First-principles data

Cs4GeP4Se12 in Pca21, No. 29 | optB86b-vdW | calculated bandgap energy 1.08 eV; vs experimental value: Cs4GeP4Se12 (orthorhombic): band gap 2.0 eV
wurtz-stannite CdCu2S4Si | B3LYP | calculated bandgap energy 2.45 eV; vs experimental value: band gap 2.45 eV (wurtz-stannite, 300 K, indirect)
rock-salt MnO, at the r2SCAN+U geometry | G₀W₀@r2SCAN | calculated bandgap energy 2.81 eV; vs experimental value: band gap 3.6 eV (manganosite)
Li2MoO6Te in P21/c, No. 14, structure relaxed at the r²SCAN level | mTASK | calculated bandgap energy 3.96 eV
Ca3LiO6Os in R-3c, No. 167 | r2SCANh | calculated bandgap energy 2.46 eV
ErBiW2O9 in Pnma | revPBE (remark: 4f levels left out) | calculated bandgap energy 2.99 eV
CsDyTe3Zn in Cmcm, No. 63 | r2SCANh (remark: 4f levels left out) | calculated bandgap energy 2.27 eV; vs experimental value: band gap 2.12 eV (orthorhombic, approximate)
O7V4 in P-1, No. 2 | vdW-DF2 | calculated bandgap energy 0.00 eV; vs experimental value: band gap 0.15 eV
GaF3 in R-3c | AM05 | calculated bandgap energy 4.89 eV; vs experimental value: band gap 9.8 eV
antifluorite K2Te | revPBE | calculated bandgap energy 2.23 eV
BIn2O12P3 in P63/m, No. 176, structure relaxed at the r²SCAN level | r2SCANh | calculated bandgap energy 5.81 eV
CrF2 in P21/c | B3LYP | calculated bandgap energy 4.10 eV
zinc-blende BP in F-43m, No. 216 | HSE06+D3 | calculated bandgap energy 1.91 eV; vs experimental value: band gap 2.1 eV (zincblende, 300 K)
BiPS4 in Ibca, No. 73, lattice parameters and atomic positions from r2SCAN+rVV10 | CAM-B3LYP | calculated bandgap energy 4.87 eV
N3PZn2 in Cmc21, No. 36, structure relaxed at the r²SCAN level | r2SCAN with spin-orbit coupling | calculated bandgap energy 3.12 eV; vs experimental value: band gap 4.2 eV (powder, N K-edge X-ray emission and absorption spectroscopy)
AsK3Nb2Se11 in Cc, No. 9 | vdW-DF-cx | calculated bandgap energy 1.06 eV
chalcopyrite ZnSiAs2 in I-42d | B3LYP | calculated bandgap energy 1.85 eV; vs experimental value: band gap 1.7 eV (chalcopyrite, 298 K)
BaGa4Se7 in Pc, on the r2SCAN+rVV10 structure | r2SCAN0 | calculated bandgap energy 3.55 eV; vs experimental value: band gap 2.73 eV
ilmenite-type MgO3Ti, structure relaxed at the r²SCAN level | HSE06 hybrid DFT | calculated bandgap energy 5.31 eV; vs experimental value: band gap 3.7 eV (geikielite)
NaCl-type BrNa, lattice parameters and atomic positions from r2SCAN+rVV10 | B3LYP | calculated bandgap energy 5.84 eV; vs experimental value: band gap 7.1 eV
CdSc2S4 in Fd-3m | PBE0 | calculated bandgap energy 2.65 eV; vs experimental value: optical gap 2.3 eV (spinel, optical absorption)
CdI2-type I2Mg | HSEsol | calculated bandgap energy 4.51 eV
AgBiBr6Cs2 in Fm-3m, No. 225 | HSE06, corrected for spin-orbit coupling | calculated bandgap energy 1.88 eV; vs experimental value: band gap 2.19 eV (elpasolite (double perovskite), powder, indirect)
Ba3Ho2P4S16 in Pbcn, No. 60, structure relaxed at the r²SCAN level | HSE06 hybrid DFT (remark: 4f levels left out) | calculated bandgap energy 3.40 eV